Computed values

Task: estimate the r2SCAN meta-GGA result for RuBeBiO₅ (P-1).
Answer: volume 11 Å³/atom

Q: What does r2SCAN+rVV10 give for PtBiO₄ (P2/c)?
A: The volume is 13 Å³/atom.

Task: estimate the r2SCAN meta-GGA result for Co₁₅CrY₈ (R-3m).
Answer: volume 16 Å³/atom

Task: estimate the r2SCAN+rVV10 result for TlAsTe₂ (R-3m).
Answer: volume 30 Å³/atom

Task: estimate the r2SCAN+rVV10 result for Nb₂SrO₅ (Cmmm).
Answer: volume 12 Å³/atom

Q: What does r2SCAN+rVV10 give for Ni2Sb2Te5 (P-6m2)?
A: The volume is 28 Å³/atom.

Task: estimate the r2SCAN+U result for FeMnBO₄ (Pnma).
Answer: volume 10 Å³/atom

Q: What does r2SCAN+U+rVV10 give for FeNbO2F4 (P21/c)?
A: The volume is 13 Å³/atom.

Q: What does r2SCAN meta-GGA give for Mg₃Sr₂O₅ (Cmcm)?
A: The volume is 13 Å³/atom.

Task: estimate the r2SCAN+rVV10 result for RhSbTeO₆ (P2₁).
Answer: volume 12 Å³/atom

Q: What does r2SCAN meta-GGA give for Mg3PN (R-3c)?
A: The volume is 14 Å³/atom.

Q: What does r2SCAN meta-GGA give for CrY₆Ge (P4/mmm)?
A: The volume is 28 Å³/atom.

Task: estimate the r2SCAN+rVV10 result for HfCdBi₂S₆ (Pbcn) (no spin).
Answer: volume 23 Å³/atom

In experiments on GeSe (Pnma), the volume is 22.91 Å³/atom (diffraction).
Task: estimate the r2SCAN+rVV10 result for orthorhombic GeSe.
Answer: volume 23 Å³/atom

Task: estimate the r2SCAN meta-GGA result for NiCsO₂ (C2/c).
Answer: volume 20 Å³/atom

Task: estimate the r2SCAN meta-GGA result for Fe₈Mg₇LiGe₈ (P4mm).
Answer: volume 16 Å³/atom

Q: What does r2SCAN+rVV10 give for Au₇P₆ (Ibam) (no spin)?
A: The volume is 19 Å³/atom.

Q: What does r2SCAN+rVV10 give for CoGeNS₂ (C2/m)?
A: The volume is 17 Å³/atom.

Q: What does r2SCAN meta-GGA give for ordered Ta₀.₅Nb₀.₅Ru (I4/mmm)?
A: The volume is 16 Å³/atom.

Task: estimate the r2SCAN+rVV10 result for Mo₁₀P₇ (P-6) (no spin).
Answer: volume 14 Å³/atom

Q: What does r2SCAN meta-GGA give for VCaO₃F (P2₁/m)?
A: The volume is 12 Å³/atom.

Task: estimate the r2SCAN+rVV10 result for MoSe (P6₃/m).
Answer: volume 23 Å³/atom

Task: estimate the r2SCAN+rVV10 result for In₂CoCuSe₅ (P-3).
Answer: volume 24 Å³/atom

Task: estimate the r2SCAN+rVV10 result for Bi₃W (Pnma).
Answer: volume 29 Å³/atom